* ordered Hg₀.₅Zn₀.₅S (P6₃mc), +4.5% shear strain between [1-100] and [0001]: PBEsol CBM effective mass 0.06 m₀
* PtIrGeSi (P2₁/m): PBEsol minimum first-shell distance around Pt 2.449 Å, longest Pt–neighbour distance in the first coordination sphere 2.793 Å
* ZrO₂ (Fm-3m), on the lattice of CeO2: PBEsol calculated smallest direct gap 3.110 eV [experiment: unstrained ZrO2 (monoclinic, P21/c): smallest direct gap = 5.3 eV (electron energy loss spectroscopy)]
* Pb₅SSe₂Te₂ (R3m), +2.4% biaxial strain in the (0001) plane: optB88-vdW CBM effective mass 0.14 m₀